Computed values

crystal & symmetry & system & theory & remark & result & measured \\
\hline
wurtzite-type Al$_{0.75}$Sc$_{0.25}$N containing O at 6.25% of anion sites and charge-balancing cation vacancies at 2.08% of cation sites & - & (0001) growth plane, -2% biaxial strain, disorder represented by a single quasi-random Al$_{35}$Sc$_{12}$N$_{45}$O$_{3}$ supercell & r²SCAN+rVV10 & not checked against measurements & unit-cell dimension a 3.157 Å; lattice constant c 5.092 Å & - \\
rs-AlN with 16.7 cation% Mg and 16.7 cation% Zr & - & zero external stress, random alloy modelled by one Al$_{32}$Mg$_{8}$Zr$_{8}$N$_{48}$ SQS & LDA & not checked against measurements & unit-cell dimension a 4.177 Å & - \\
wurtzite GaN with 16.7% Ca and 16.7% Zr on the cation sublattice & - & zero external stress, random alloy modelled by one Ga$_{32}$Ca$_{8}$Zr$_{8}$N$_{48}$ SQS & r²SCAN & not checked against measurements & unit-cell dimension a 3.363 Å; lattice constant c 5.307 Å & - \\
Al–Ce co-doped polar o-phase HfO$_{2}$ (Pca2_1) with Al on 12.5% and Ce on 6.25% of cation sites, compensated by vacancies on 3.12% of O sites & - & zero external stress, random alloy modelled by one Hf$_{26}$Al$_{4}$Ce$_{2}$O$_{62}$ SQS & r²SCAN & not checked against measurements & unit-cell dimension a 5.256 Å; lattice constant b 4.988 Å; lattice constant c 5.069 Å & - \\
CrB$_{4}$ & Immm, #71 & cell setting with a < b < c & r²SCAN & the lattice has imaginary phonons at 295 K in one or more functionals & length of lattice vector a 2.849 Å; lattice parameter b 4.731 Å; lattice parameter c 5.460 Å & a = 2.866, b = 4.744, c = 5.477 Å (diffraction, on the paper's own axes) \\
B3-type AlN with cation-site occupancies of 12.5% Ca and 12.5% Si & - & zero external stress, random alloy modelled by one Al$_{36}$Ca$_{6}$Si$_{6}$N$_{48}$ SQS & r²SCAN & not checked against measurements & unit-cell dimension a 4.446 Å & - \\
ytterbium-doped Hf$_{0.5}$Zr$_{0.5}$O$_{2}$ in the polar Pca2_1 phase, Yb on 18.8% of cation sites with compensating V_O on 4.69% of O sites & - & zero external stress, random alloy modelled by one Hf$_{13}$Zr$_{13}$Yb$_{6}$O$_{61}$ SQS & LDA & not checked against measurements; the polar phase is strongly distorted & unit-cell dimension a 5.180 Å; lattice constant b 5.040 Å; lattice constant c 5.077 Å & - \\
polar orthorhombic (Pca21) HfO2 with La on 6.25% of the cation sites and Nb on 6.25% of the cation sites & - & (001) film at 0% biaxial strain, one quasi-random Hf28La2Nb2O64 cell & r²SCAN & not checked against measurements & unit-cell dimension a 5.276 Å; lattice constant b 5.070 Å; lattice constant c 5.097 Å & - \\
cubic zinc-blende Al$_{0.83}$Sc$_{0.17}$N with 16.7% of the cations substituted by La & - & zero external stress, random alloy modelled by one Al$_{32}$Sc$_{8}$La$_{8}$N$_{48}$ SQS & LDA & not checked against measurements & unit-cell dimension a 4.596 Å & - \\
TiO$_{2}$:La (rutile, 2 La_Ti + 1 V_O in 8 f.u.) & - & (110) film at a biaxial strain of -2%, lowest-energy atomic arrangement found, space group P1, ideal rutile basis with a ≤ b & LDA & not checked against measurements; the rutile cell is probably only metastable; the rutile cell is partly reconstructed; for one orientation of the dopants & length of lattice vector a 5.059 Å; lattice parameter b 5.100 Å; lattice parameter c 2.999 Å; volume per f.u. 37.15 Å³; largest absolute difference between a cell angle and 90° 15.4 deg & - \\
wurtzite-structure AlN with an overall cation-site In fraction of 16.7% and the dopants filling adjacent cation layers along c in turn & - & Al$_{40}$In$_{8}$N$_{48}$ supercell, cell shape and volume relaxed to zero stress & HSE06 & not checked against measurements & unit-cell dimension a 3.171 Å; lattice constant c 5.122 Å & - \\
rock salt AlN with Yb on 16.7% of the cation sites & - & stress-free, one quasi-random Al40Yb8N48 cell & r²SCAN & not checked against measurements & unit-cell dimension a 4.207 Å & - \\